Formula	Symmetry	System	experiment	Theory	Remark	Average volume per atom [Å^3/atom]
C10H6Cl2N2S2	P-1	-	volume 12.72 Å³/atom (153 K, diffraction)	HSE06+D3	-	13.0
Rh7Ag	Fm-3m	-	-	GGA-PBEsol	-	13.9
VPbO$_2$	R$\bar{3}$m, No. 166	-	-	LDA	-	13.9
LiAgTlAlS$_4$	I$\bar{4}$, No. 82	-	-	HSE	-	22.5
ZrTaNi$_2$Si$_4$	P4mm, No. 99	-	-	r²SCAN	-	14.4
PbGe$_3$	P3m1, No. 156	-	-	GGA-PBEsol	-	26.4
RbLiMoO4	P31c	-	-	r²SCAN	-	17.9
In$_2$Al$_2$NAs$_3$	Pmm2, No. 25	uniaxial strain ∥ [001]: -2%	-	r²SCAN	-	21.5
SiGe	P$\bar{4}$m2, No. 115	+1% (100) biaxial strain	-	r²SCAN	-	21.7
Ta₄ReSe₁₀	Cm, No. 8	-	-	r2SCAN+D3(BJ)	-	21.5
MgHgPb$_2$As$_4$	I$\bar{4}$, No. 82	+1% (001) biaxial strain	-	TM	-	29.4
BaIr$_2$BAs	I4mm, No. 107	-	-	MS-B86bl	-	19.3
HfIrSn	P$\bar{6}$2m, No. 189	-	-	r²SCAN	-	18.9
C7H16F3NO3S	P-1	at 2 GPa	C7H16F3NO3S (P-1) at ambient pressure: volume 10.01 Å³/atom (173 K, diffraction)	r2SCAN+rVV10	-	8.2
Mn$_2$Ir$_4$GaAl	P4/mmm, No. 123	-	-	GGA-PBEsol	-	13.5
Ag$_8$Li	P$\bar{3}$m1, No. 164	uniaxial strain ∥ [0001]: -2.25%	-	CHGNet 0.3.0 (machine-learned potential)	-	17.5
Ba2TiSnO6	Fm-3m	-	-	r2SCAN+rVV10	-	13.3
HgCdSeTe	P3m1, No. 156	-	-	GGA-PBEsol	-	31.5
V$_6$Cr$_2$Mo$_3$In	Immm, No. 71	-	-	r²SCAN	-	14.0
WSe$_2$ (tungsten diselenide)	P$\bar{6}$m2, No. 187	+3% (0001) biaxial strain	unstrained WSe2 (P63/mmc): volume 20.26 Å³/atom (diffraction)	GFN1-xTB (tight binding)	doubtful: it relaxed to a cell whose proportions differ from the given one's by over 8%	20.4
Pt2Ni3B2	C2/m	at 1.5 GPa	-	GGA-PBEsol	-	10.3
Sn$_2$Sb$_2$Te$_3$S$_2$	Cm, No. 8	-1.5% (100) biaxial strain	-	GGA-PBEsol	-	28.7
Co$_7$Ni$_2$Cu	P3m1, No. 156	under an applied pressure of 12 GPa	-	EAM (force field)	-	10.5
Y3Te2S2	C2/m	-	-	GGA-PBEsol	-	28.6
Ti$_4$AuZn$_3$	P4/mmm, No. 123	-	-	SevenNet-l3i5 (machine-learned potential)	-	16.0
La$_3$Cu$_3$Sb$_4$	I$\bar{4}$3d, No. 220	-	-	PET-OMat-S (machine-learned potential)	-	24.2
tetragonal pentatungsten trisilicide	-	under an applied pressure of 12 GPa	-	r²SCAN	-	13.7
YNbN2	P63/mmc	-	-	r²SCAN	-	12.2
YSn3	Cmcm	at 2 GPa	-	r²SCAN	-	26.0
CaCoS2O8	C2/m	+0.5% uniaxial strain along [100]	-	r²SCAN	-	12.3
Ni$_5$Ag$_3$	Fmmm, No. 69	uniaxial strain ∥ [100]: -3.6%	-	EAM (force field)	-	13.7
Co$_4$PtRh$_3$	R3m, No. 160	-	-	MACE-MPA-0 (machine-learned potential)	-	13.1